First-principles data

At the GGA-PBEsol level, K<sub>2</sub>AgVSe<sub>4</sub> (space group Fddd, orthorhombic) shows an a-axis lattice constant of 5.871 Å, a unit-cell edge length b of 13.14 Å, a length of lattice vector c of 22.82 Å, a mass density of 4.172 g/cm^3 and an average nearest-neighbor distance of 2.592 Å. In the lab, it shows a = 5.972, b = 13.302, c = 23.099 Å (diffraction, on the paper's own axes). At the GGA-PBE level, Ga<sub>5</sub>AsSb<sub>4</sub> (space group Imm2, orthorhombic) (uniaxial strain ε = -1.5% along [100]) shows an a-axis lattice constant of 4.280 Å, a unit-cell edge length b of 21.66 Å, a length of lattice vector c of 6.138 Å, a mass density of 5.313 g/cm^3, an average nearest-neighbor distance of 2.607 Å and a distance from antimony to the closest atom in its first coordination shell of 2.660 Å. At the GGA-PBEsol level, gallium-I shows an a-axis lattice constant of 4.498 Å, a length of lattice vector c of 4.512 Å, a mass density of 5.970 g/cm^3, an average nearest-neighbor distance of 2.495 Å, a distance from gallium to the closest atom in its first coordination shell of 2.495 Å and a longest Ga–neighbour distance in the first coordination sphere of 2.772 Å. When it is measured, a = 4.52 Å (A11, 293 K, on the paper's own axes) and the density is 5.91 g/cm³ (alpha (A11)). According to GGA-PBE, HfZrO4 (space group Pc) (+1% biaxial strain in the (100) plane) has an a-axis lattice constant of 5.044 Å, a unit-cell edge length b of 5.347 Å, a length of lattice vector c of 5.156 Å, a mass density of 7.970 g/cm^3, an average nearest-neighbor distance of 2.068 Å and a distance from zirconium to the closest atom in its first coordination shell of 2.048 Å. At the GGA-PBE level, H3AlO3 (space group P212121) (-1% biaxial strain in the (001) plane) shows an a-axis lattice constant of 5.065 Å, a unit-cell edge length b of 5.105 Å, a length of lattice vector c of 7.305 Å, a mass density of 2.743 g/cm^3, an average nearest-neighbor distance of 1.126 Å and a distance from hydrogen to the closest atom in its first coordination shell of 0.987 Å. When H3AlO3 (P212121) is measured, a = 5.063 Å (neutron diffraction, on the paper's own axes). When unstrained H3AlO3 (gibbsite, γ, P21/c) is measured, the density is 2420 kg/m³ (293 K). According to rev-vdW-DF2, Ga2BiI (space group P-6m2) has an a-axis lattice constant of 3.913 Å, a length of lattice vector c of 20.48 Å, a mass density of 5.813 g/cm^3 and an average nearest-neighbor distance of 2.803 Å. At the GGA-PBE level, NbMoAl<sub>4</sub> (space group F222, orthorhombic) (at a pressure of 15 GPa) shows an a-axis lattice constant of 4.893 Å, a unit-cell edge length b of 8.086 Å, a length of lattice vector c of 8.900 Å, a mass density of 5.599 g/cm^3, an average nearest-neighbor distance of 2.625 Å and a distance from molybdenum to the closest atom in its first coordination shell of 2.629 Å. According to GGA-PBE, Fe<sub>2</sub>Co<sub>3</sub>Ag<sub>3</sub> (space group P4mm, tetragonal) has an a-axis lattice constant of 3.905 Å, a length of lattice vector c of 7.296 Å, a mass density of 9.137 g/cm^3 and an average nearest-neighbor distance of 2.539 Å.